With DFT-r2SCAN, we obtain for GeRe2O6 (No. 60) a shear modulus G of 147 GPa and a Young's modulus of 372 GPa.

With r2SCAN+rVV10, we obtain for LuSi3O (No. 164) a shear modulus G of 71 GPa and a Young's modulus of 174 GPa.

Calculations on HfTi2TaN4 (No. 12) with DFT-r2SCAN yield a shear modulus G of 192 GPa and a Young's modulus of 474 GPa.

Calculations on GaHf2SbO8 (Immm) with DFT-r2SCAN yield a shear modulus G of 106 GPa and a Young's modulus of 274 GPa.

With DFT-r2SCAN, we obtain for AlSb (No. 223) a shear modulus G of 18 GPa and a Young's modulus of 48 GPa. Experimentally, AlSb (F-43m) has a shear modulus of 31.9 GPa. Experimentally, AlSb (zincblende, F-43m) has a Young's modulus of 79.4 GPa (isotropic polycrystal average).

With DFT-r2SCAN, we obtain for Rb4KTlCd2Ga2Se8 (No. 4) a shear modulus G of 9 GPa and a Young's modulus of 24 GPa.

With DFT-r2SCAN, we obtain for AlTi4N5 (R-3m) a shear modulus G of 200 GPa and a Young's modulus of 488 GPa.

Calculations on Mg2CdTe3 (Imm2) with r2SCAN+rVV10 yield a shear modulus G of 13 GPa and a Young's modulus of 36 GPa.

Calculations on Tb3ZrS6 (No. 58) with DFT-r2SCAN yield a shear modulus G of 45 GPa and a Young's modulus of 114 GPa.

Calculations on Ag2Mg7Cd4I18Br6 (No. 149) with r2SCAN+rVV10 yield a shear modulus G of 10 GPa and a Young's modulus of 26 GPa.

Calculations on CuSi2O5 (No. 58) with DFT-r2SCAN yield a shear modulus G of 28 GPa and a Young's modulus of 65 GPa.

Calculations on Fe2Si3 (No. 60) (no spin) with DFT-r2SCAN yield a shear modulus G of 136 GPa and a Young's modulus of 334 GPa.

Calculations on ilmenite-type ZnSiO3 (No. 148) with DFT-r2SCAN yield a shear modulus G of 77 GPa and a Young's modulus of 206 GPa.

With DFT-r2SCAN, we obtain for Sr2AgHg2V3O12 (No. 142) a shear modulus G of 19 GPa and a Young's modulus of 53 GPa.

Calculations on Cd3Se2S (No. 9) with r2SCAN+rVV10 yield a shear modulus G of 15 GPa and a Young's modulus of 41 GPa.

Calculations on LaPrFeN2 (No. 62) with DFT-r2SCAN yield a shear modulus G of 68 GPa and a Young's modulus of 171 GPa.

With DFT-r2SCAN, we obtain for LaAu2Si2 (No. 139) a shear modulus G of 55 GPa and a Young's modulus of 143 GPa.

Calculations on Pb2HfGeO6 (No. 160) with DFT-r2SCAN yield a shear modulus G of 76 GPa and a Young's modulus of 198 GPa.

With DFT-r2SCAN, we obtain for Sc3CdN (Pm-3m) a shear modulus G of 88 GPa and a Young's modulus of 209 GPa.

With DFT-PBEsol, we obtain for Fe2Al2SiB6 (No. 65) a shear modulus G of 117 GPa and a Young's modulus of 299 GPa.

With r2SCAN+rVV10, we obtain for NiPSe3 (C2/m) a shear modulus G of 22 GPa and a Young's modulus of 55 GPa.

Calculations on HfZrON2 (No. 73) with DFT-r2SCAN yield a shear modulus G of 105 GPa and a Young's modulus of 273 GPa.

Calculations on ZnGaSbTe (R3m) with r2SCAN+rVV10 yield a shear modulus G of 30 GPa and a Young's modulus of 76 GPa.

Calculations on ordered Nb3Sn0.25Ge0.75 (No. 202) with DFT (LDA) yield a shear modulus G of 67 GPa and a Young's modulus of 179 GPa.

Calculations on Sr4Sb2Se (No. 55) with r2SCAN+rVV10 yield a shear modulus G of 19 GPa and a Young's modulus of 48 GPa.

With DFT-r2SCAN, we obtain for Ni5Zn3 (No. 65) a shear modulus G of 68 GPa and a Young's modulus of 182 GPa.

Calculations on LiHoMgWN4 (No. 7) with DFT-PBEsol yield a shear modulus G of 41 GPa and a Young's modulus of 109 GPa.

Calculations on ZnBeTe2 (No. 33) with DFT-r2SCAN yield a shear modulus G of 32 GPa and a Young's modulus of 81 GPa.

Calculations on BiTa3S6 (No. 189) with DFT-r2SCAN yield a shear modulus G of 49 GPa and a Young's modulus of 122 GPa.

Calculations on Sc2Mg6N (R-3m) with DFT-r2SCAN yield a shear modulus G of 37 GPa and a Young's modulus of 91 GPa.

With DFT-r2SCAN, we obtain for Th2InN (No. 129) a shear modulus G of 33 GPa and a Young's modulus of 87 GPa.

With r2SCAN+rVV10, we obtain for CuAl2 (No. 123) a shear modulus G of 34 GPa and a Young's modulus of 93 GPa. Experimentally, CuAl2 (I4/mcm) has a shear modulus of 41.4 GPa (4.2 K, ultrasonic pulse-echo). Experimentally, CuAl2 (theta phase, I4/mcm) has a Young's modulus of 109.9 GPa (4.2 K, pulse-echo-overlap ultrasound).